Calculated properties

tetragonal CrTi4N5 in #87 | LDA (remark: doubtful: it includes the strain energy of another functional's geometry) | E_f -1.82 eV per atom
Heusler MnCo2Si, under +6.75% shear between [110] and [001] | PET-OMat-S (machine-learned potential) | energy relative to the unstrained structure 23.11 meV/atom | shear stress 9.847 GPa
orthorhombic Ti3WO8 in #65 | HSEsol | largest on-site spin moment 0.413 μB
tetragonal TaZrPb2O6 in #123, biaxial ε_∥ = -2.25%, (001) plane | r²SCAN | lattice parameter a 5.690 Å | lattice parameter c 4.171 Å | theoretical density 9.622 g/cm³ | average distance from each atom to its closest neighbor 2.173 Å | minimum distance from O to its nearest neighbors 1.961 Å | longest center-to-vertex distance in the O coordination polyhedron 2.086 Å
tetragonal CaTiO3 in I4/mcm, -3% uniaxial strain along [110] | PET-OMAD-S (machine-learned potential) | volume per atom 10.8 Å³ per atom; vs expt.: unstrained CaTiO3 (I4/mcm): volume 11.76 Å³/atom (298 K, diffraction)
tetragonal WO3 in #129, biaxial ε_∥ = -2%, (001) plane | r²SCAN | lowest optical-branch frequency at the BZ center (negative for an imaginary mode) -145.0 cm-1
FePd4 in R-3m, on the lattice of FeCu4 | optB88-vdW | net magnetic moment μ 0.68 μB/atom
trigonal Hf3LaCaLiO9 in #156 | GGA-PBE | theoretical density 6.755 g/cm³ | average distance from each atom to its closest neighbor 2.082 Å | lattice parameter a 5.794 Å | lattice parameter c 7.317 Å | ⟨d_NN⟩ (Ca site, 3-fold coordination) 2.376 Å
tetragonal ZrZn4Sb2As2 in #123, biaxial ε_∥ = +1.5%, (001) plane | PET-OMAD-S (machine-learned potential) | volume per atom 22.2 Å³ per atom
Sn2Ge5Si in Pm, +1.5% uniaxial strain along [100] | GFN1-xTB (tight binding) | volume per atom 25.6 Å³ per atom
tetrataenite (FeNi), biaxial ε_∥ = -4.5%, (001) plane | GGA-PBEsol | perpendicular strain ε_⊥ along the (001) normal 4.365 %
tetragonal ZnMg4O5 in #87, biaxial ε_∥ = -2%, (001) plane | GGA-PBEsol (remark: doubtful) | hole effective mass (harmonic mean over directions) 1.775 m_0
trigonal MnLi2O2 in #164, +1.5% [0001] uniaxial strain, lateral dimensions fixed | GGA-PBEsol | largest on-site spin moment 4.421 μB | energy relative to the unstrained structure 0.822 meV/atom | uniaxial stress (+ tensile, − compressive) 2.530 GPa
cubic NbSrO3, ε_[001] = +2%, uniaxial | GGA-PBEsol | theoretical density 5.808 g/cm³ | average distance from each atom to its closest neighbor 2.173 Å | minimum distance from Nb to its nearest neighbors 1.998 Å | longest center-to-vertex distance in the Nb coordination polyhedron 2.047 Å | mean transverse strain ε_trans -0.432 %
B2 MnNi | GGA-PBEsol | volume per atom 11.8 Å³ per atom; vs expt.: volume 13.23 Å³/atom (diffraction)
hexagonal SnCdLi2 in #187 | GGA-PBEsol | volume per atom 20.5 Å³ per atom
HfZr3S8 in P1, -2.4% uniaxial strain along [100], other dimensions held | GFN1-xTB (tight binding) | computed minimum direct band gap 0.738 eV
MoSSe in P-3m1, -4.5% biaxial strain in the (0001) plane, other dimensions held | HSE06@PBE | computed minimum direct band gap 2.077 eV
Cu2OSe in P3m1 | r²SCAN | electronic density of states near the Fermi level (within about 0.4 eV) 0.413 states/eV per atom
CsRbPt3S4 in Cmcm | r²SCAN | volume per atom 26.5 Å³ per atom
ZrMn6Al3As3 in P-6m2, +4.5% biaxial strain in the (0001) plane | GGA-PBEsol | net magnetic moment μ 0.93 μB/atom
orthorhombic BiIn2Al2As2Sb in #25 | GGA-PBE | computed band gap 0.00 eV
orthorhombic Hg2Mg2OF6 in #59 | GGA-PBEsol | hole effective mass (harmonic mean over directions) 3.334 m_0
orthorhombic TiF2Br2 in #65, biaxial ε_∥ = +0.8%, (010) plane | optB88-vdW | energy relative to the unstrained structure 1.535 meV/atom | mean in-plane stress σ_∥ (positive = tensile) 1.224 GPa
Ca2TiBiO6 in Fm-3m, on the lattice of Sr2TiBiO6 | GGA-PBEsol | electronic density of states near the Fermi level (within about 0.2 eV) 0.197 states/eV per atom
monoclinic Cu3Au2Co in #10, biaxially strained by +1% in the (001) plane, cell otherwise fixed | PET-OMat-S (machine-learned potential) | energy relative to the unstrained structure 2.788 meV/atom | mean in-plane stress σ_∥ (positive = tensile) 3.127 GPa
orthorhombic InBr in #63 | GLLB-SC | hole effective mass (harmonic mean over directions) 0.354 m_0
KBr in Pm-3m, on the lattice of TlBr | MACE-MPA-0 (machine-learned potential) (remark: without LO-TO splitting) | ω_max(Γ) 71 cm-1; vs expt.: KBr (Fm-3m): highest zone-centre phonon 115 cm⁻¹ (film, far-infrared transmission)
tetragonal SnHfSi2O8 in #119, biaxially strained by +2% in the (110) plane, cell otherwise fixed | SevenNet-l3i5 (machine-learned potential) | energy relative to the unstrained structure 12.62 meV/atom | mean in-plane stress σ_∥ (positive = tensile) 8.808 GPa
KNaMnF6 in P321 | PBE+U | E_f -2.88 eV per atom
tetragonal PbSnSi6 in #111 | LDA | volume per atom 23.2 Å³ per atom
Ba2In2O5 in Ima2, -0.75% uniaxial strain along [100] | HSE06@PBE | computed band gap 2.28 eV; vs expt.: Ba2In2O5 (Ima2): optical gap 2.94 eV (at an unstated temperature, by diffuse reflectance spectroscopy, on a polycrystal)